{"compound": "ordered Ba₀.₅Ca₀.₅TaO₃", "space_group": "P4/mmm", "method": "optB86b-vdW", "density of states within about 0.2 eV of the Fermi energy [states/eV per atom]": 0.244}
{"compound": "orthorhombic MgN₂Si", "system": "-0.8% uniaxial strain parallel to [001]", "method": "HSE06", "calculated bandgap [eV]": 5.62, "experiment": "unstrained MgN2Si (Pna21): band gap 5.6 eV (X-ray emission and absorption)"}
{"compound": "MgNNi", "space_group": "P4/mmm", "method": "PBEsol+DMFT", "calculated bandgap [eV]": 0.00}
{"compound": "84R-SiC", "space_group": "R3m", "method": "GFN1-xTB (tight binding)", "volume [Å³/atom]": 11.3, "experiment": "volume 10.36 Å³/atom (diffraction)"}